cubic perovskite CsCaBr3 | HSE | theoretical E_g 5.7 eV
tetragonal BeSiP2 in P-4m2 | r²SCAN | theoretical E_g 1.2 eV
monoclinic KTeO2F in Cm | DD-r2SCANH with spin-orbit coupling | theoretical E_g 5.5 eV
monoclinic Rb3SbSe2F4 in C2 | GW (G₀W₀@HSE06) | theoretical E_g 4.3 eV
BaSr3CaO5 in I4mm | HSE | theoretical E_g 3.8 eV
α-Sn2P2O7 | an optimally tuned hybrid with spin-orbit coupling | theoretical E_g 5.9 eV
cubic PbMnO3 in Fd-3m | r2SCAN+U | theoretical E_g 0.0 eV
tetragonal Rb3CuO2 in P42/mnm | r2SCAN+rVV10 | theoretical E_g 1.9 eV
HfCo6Ge6 in P6/mmm | r²SCAN | theoretical E_g 0.0 eV
BaPdF6 in R-3m | HSE | theoretical E_g 4.3 eV
perovskite LaWN3 | r2SCANh | theoretical E_g 2.1 eV [observed: band gap = 1.2 eV (powder)]
rhombohedral RbIn(SeO4)2 in R-3 | HSE | theoretical E_g 5.1 eV
tetragonal K2(BF4)Cl in P-4m2 | r²SCAN | theoretical E_g 5.5 eV
tetragonal SrCaF4 in P4/nmm | r²SCAN | theoretical E_g 7.4 eV
hexagonal CsTl3F4 in P63mc | HSE | theoretical E_g 3.9 eV
Mg3BiSb in P3m1 | HSE | theoretical E_g 0.4 eV
monoclinic Li2Hg3S4 in C2/m | HSE | theoretical E_g 1.6 eV
monoclinic FeRuP4 in P2/m | HSE | theoretical E_g 1.1 eV
Zn2P2Se6 in R-3 | DD-r2SCANH with spin-orbit coupling | theoretical E_g 2.5 eV
beta-Ga2O3 | HSE | theoretical E_g 4.2 eV [observed: band gap = 4.9 eV (direct)]
monoclinic Y6Bi2Se5S7 in Pm | r2SCAN+D4 | theoretical E_g 2.0 eV
tetragonal AcTeBr in P4/nmm | HSE | theoretical E_g 1.5 eV
BaMgF4 in Cmc21 | HSE | theoretical E_g 9.3 eV [observed: optical gap = 9.5 eV (absorption onset from transmission and excitation spectra)]
monoclinic LuCuS2 in Cm | HSE | theoretical E_g 2.5 eV
trigonal LiRhSe2 in P-3m1 | optB86b-vdW | theoretical E_g 0.4 eV
monoclinic Tl2HgF8 in Cm | GGA-PBEsol | theoretical E_g 1.4 eV
monoclinic LiSb3O8 in C2/m | DFT-LDA | theoretical E_g 1.3 eV
rhombohedral Mg4Sb2S in R3m | HSE | theoretical E_g 1.0 eV
monoclinic RbAgCuF5 in C2/c | r2SCAN+rVV10 | theoretical E_g 0.0 eV
trigonal Ba2ZrTiS6 in P3m1 | HSE | theoretical E_g 0.4 eV
orthorhombic Rb2AuSb in Cmcm | HSE | theoretical E_g 1.7 eV
Na2Mg3Cl8 in R-3m, no spin | r2SCAN+rVV10 | theoretical E_g 6.0 eV